DFT results

## CdCl2 (No. 166)
PBE+D3(BJ) results
mean atomic volume: 25.0 Å3/atom
experimental value: volume 24.94 Å³/atom (diffraction)

## ordered GaP0.8As0.2 (No. 82)
PET-OMat-S+D3(BJ) (machine-learned potential) results
mean atomic volume: 20.7 Å3/atom

## GeHfMn (No. 189)
SevenNet-0 (machine-learned potential) results
mean atomic volume: 16.1 Å3/atom

## B3NP2 (No. 44)
r²SCAN results
mean atomic volume: 9.6 Å3/atom

## AlAs4Ga3In2Sb2 (No. 8)
MACE-MPA-0+D3(BJ) (machine-learned potential) results
mean atomic volume: 26.6 Å3/atom

## ordered W0.5Mo0.5SSe (No. 8)
PBE+D3(BJ) results
mean atomic volume: 18.6 Å3/atom

## AlIn2PSb2 (No. 8)
PET-OMAD-S (machine-learned potential) results
mean atomic volume: 29.3 Å3/atom

## Si4TiV (No. 22)
SevenNet-l3i5 (machine-learned potential) results
mean atomic volume: 13.3 Å3/atom

## WZ InP
PBE results
mean atomic volume: 26.4 Å3/atom
experimental value: InP (F-43m): volume 25.41 Å³/atom (diffraction)

## ordered Zn0.75Cd0.25S0.25Se0.25Te0.5 (No. 25)
MACE-MPA-0 (machine-learned potential) results
mean atomic volume: 27.3 Å3/atom

## α-Ga2O3 (No. 167)
PBEsol results
mean atomic volume: 9.7 Å3/atom
experimental value: Ga2O3 (C2/m): volume 10.44 Å³/atom (273 K, diffraction)

## Al3As2P (No. 156)
PBE results
mean atomic volume: 22.7 Å3/atom

## HfSn3O8 (I-42m)
PBE results
mean atomic volume: 11.8 Å3/atom

## CaO6SnSrTi (No. 47)
PBE results
mean atomic volume: 12.8 Å3/atom

## Mg4SeTe3 (P3m1)
MACE-MPA-0+D3(BJ) (machine-learned potential) results
mean atomic volume: 31.3 Å3/atom

## ordered PbTe0.5Se0.5 (No. 123)
GFN1-xTB (tight binding) results
mean atomic volume: 28.2 Å3/atom